Calculated properties

Q: What does DFT-PBEsol give for W₂CoAl₅ in P4/mmm?
A: The magnetic moment is 0.2 μ_B/atom.

Q: What does DFT-PBEsol give for Mg2LiGe in F-43m?
A: The volume per atom is 19 Å^3/atom.

Task: estimate the optB88-vdW result for ruthenium (Ru) (+1% equibiaxial strain in (0001), other strain components zero) (remark: without LO-TO splitting).
Answer: highest Γ-point phonon frequency 245 cm^-1

Q: What does Stillinger-Weber (force field) give for HgZnSe₂ in R3m (biaxially strained by +1% in the (0001) plane)?
A: The volume per atom is 26 Å^3/atom.

Q: What does DFT (LDA) give for In₂Ga in Fmmm (Fmmm-type ordering)?
A: The volume per atom is 22 Å^3/atom.

Task: estimate the DFT-PBE result for Si₇C₃Ge₄ in R3m (biaxially strained by -1% in the (0001) plane) (remark: doubtful).
Answer: strain-induced change in total energy 1.454 meV/atom

Task: estimate the LAK result for olivine lithium iron phosphate.
Answer: largest atomic spin magnetic moment 3.677 μB
When LiFePO4 (Pnma) is measured, the ordered moment is 3.8 μB (olivine, for Fe, neutron diffraction).

Task: estimate the revPBE+D3(BJ) result for cubic perovskite lanthanum aluminate (biaxially strained by +2% in the (001) plane).
Answer: lowest optical phonon frequency at Γ (imaginary shown as negative) 152.1 cm^-1

Q: What does DFT-r2SCAN give for AuTl₃ in Pm3̄n?
A: The enthalpy of formation is 0.1 eV/atom.

Q: What does DFT-PBEsol give for cubic perovskite SrNbO₃ in Pm3̄m (-2.25% equibiaxial strain in (110), other strain components zero)?
A: The mean nearest-neighbour distance is 2.136 Å, the shortest O nearest-neighbour distance is 1.964 Å and the maximum first-shell O–neighbour separation r_max is 1.987 Å.

Q: What does WC give for a sheet of W3S4Se2 (-1.2% biaxial strain in its plane)?
A: The computed electronic band gap is 1.9 eV.

Task: estimate the DFT-PBE result for C54-titanium disilicide.
Answer: volume per atom 14 Å^3/atom
As measured, it has a volume of 14.14 Å³/atom (diffraction).

Task: estimate the DFT-PBE result for AgCuCl2 in R3m (at 6 GPa).
Answer: volume per atom 20 Å^3/atom

Task: estimate the HSE06@PBE result for orthorhombic tridymite (silica) in C222₁ (biaxially strained by +1.2% in the (001) plane).
Answer: computed lowest direct band-gap energy E_dir 7.298 eV
Experiment gives unstrained SiO2 (P42/mnm) an optical gap of 8.75 eV (single crystal, 290 K, optical absorption threshold).

Q: What does GFN1-xTB (tight binding) give for NbMoS2Se2 in P-6m2?
A: The DOS within ~0.2 eV of EF is 0.855 states/eV per atom.

Task: estimate the DFT-PBE result for CuFePt₃Ni₃ in P4̄m2.
Answer: DOS within ~0.2 eV of EF 0.866 states/eV per atom, spin polarization near the Fermi level -33.82 % and largest atomic spin magnetic moment 3.011 μB

Task: estimate the SevenNet-0 (machine-learned potential) result for Ni₆BSi₂ in P6̄2m.
Answer: volume per atom 10 Å^3/atom
Experiment gives Ni6BSi2 (P-62m) a volume of 10.38 Å³/atom (diffraction).

Task: estimate the DFT-PBE result for CdBe4S4Te in R3m.
Answer: computed electronic band gap 1.2 eV

Q: What does DFT (LDA) give for WMo₄S₁₀ in Cm (remark: doubtful)?
A: The conduction-band effective mass is 0.59 m_0.

Q: What does DFT-PBEsol give for V4CN3 in Cmmm?
A: The volume per atom is 9 Å^3/atom.

Q: What does SevenNet-0 (machine-learned potential) give for SmPd2Al2 in I4/mmm (remark: doubtful: it relaxed to a cell whose proportions differ from the given one's by over 8%)?
A: The second-order elastic constant C44 is 46.42 GPa, the polycrystalline Poisson's ratio ν (Hill average) is 0.370, the longitudinal wave velocity of the polycrystalline aggregate is 4.720 km/s, the isotropic aggregate VS is 2.144 km/s and the Debye temperature from elastic wave velocities is 268.4 K.

Q: What does PBE+U give for LiV7O12 in C2/m?
A: The volume per atom is 11 Å^3/atom.

Task: estimate the DFT-PBEsol result for TiNbO₄ in Cmmm (remark: doubtful: it includes the strain energy of another functional's geometry).
Answer: enthalpy of formation -2.9 eV/atom

Q: What does PBE0 give for MgYGaSnN₄ in Pm (fixed MgInGaSnN₄ cell)?
A: The computed lowest direct band-gap energy E_dir is 2.977 eV.

Q: What does B3LYP give for CaSn3O4 in Cm (at 2 GPa)?
A: The computed electronic band gap is 2.2 eV.

Task: estimate the DFT-PBEsol result for B2 AuZn.
Answer: DOS within ~0.2 eV of EF 0.238 states/eV per atom and mean Fermi speed 14.54 10⁵ m/s

Q: What does PET-OMAD-S (machine-learned potential) give for YSc2BN4 in I-4m2 (remark: without LO-TO splitting)?
A: The highest Γ-point phonon frequency is 778 cm^-1.

Q: What does DFT-PBEsol give for Tl₂Ga₂SeTe₃ in Fmm2?
A: The volume per atom is 28 Å^3/atom.

Q: What does revTPSS give for HfTi₂TaO₈ in Pmmm (fixed HfTi₂VO₈ cell)?
A: The computed electronic band gap is 0.0 eV.

Task: estimate the DFT-PBE result for a sheet of MoSe2.
Answer: E_vac − E_CBM 3.9 eV

Task: estimate the DFT (LDA) result for Ag₉InSnSb in P4mm.
Answer: DOS within ~0.4 eV of EF 0.317 states/eV per atom

Task: estimate the DFT (LDA) result for AgCrSSe in R3m (+1.5% uniaxial deformation along [0001]).
Answer: magnetic moment 0.8 μ_B/atom